Calculated properties

Q: What does r²SCAN give for Cs2CaSiO4 (Pca21, No. 29)?
A: The cell volume per atom is 19.5 Å³ per atom.

Task: estimate the r²SCANh result for Rb31BaAcTi7O32 (P1, No. 1).
Answer: theoretical band gap 3.07 eV

Task: estimate the r²SCAN+rVV10 result for Li2GaAl3O4N2 (Pmc21).
Answer: G 75 GPa and elastic modulus (E) 188 GPa

Q: What does r²SCAN give for Pt5Sn2(112) (P4/mmm, No. 123)?
A: The specific surface energy is 1.35 J/m^2.

Q: What does r²SCAN give for Mg3MoO6 (R3, No. 146)?
A: The cell volume per atom is 10.5 Å³ per atom.

Q: What does HSE06 give for SnO(SO4) (Pnna, No. 52)?
A: The theoretical E_g (direct) is 4.74 eV and the calculated density is 3.33 g/cm³.

Q: What does HSE06 give for La2TeO6 (lanthanum orthotellurate) (P1, No. 1)?
A: The theoretical band gap is 4.85 eV.
When La2TeO6 (P212121) is measured, the optical gap is 4.3 eV (roughly, at an unstated temperature, from a diffuse-reflectance Tauc plot, on a powder).

Task: estimate the HSE06 result for Li2VF6 (P-1, No. 2).
Answer: theoretical E_g (direct) 2.85 eV

Task: estimate the r²SCAN+rVV10 result for MgHgIn4Se8 (F-43m, No. 216).
Answer: cell volume per atom 26.1 Å³ per atom

Task: estimate the r²SCAN+U result for ZnMnO3(0001) (R-3, No. 148) (on: cation).
Answer: adsorption energy for H2O bound to a cationic metal or metalloid centre -0.83 eV, adsorption energy for NH3 bound to a cationic metal or metalloid centre -1.10 eV and H2O adsorption energy minus NH3 adsorption energy on a metal/metalloid cation 0.27 eV

Task: estimate the r²SCAN result for the (10-11) surface of Zr2AuN (P63/mmc).
Answer: specific surface energy 1.55 J/m^2

Q: What does r²SCAN give for Nb7Ir22Zn7 (Pmmm, No. 47)?
A: The cell volume per atom is 14.6 Å³ per atom.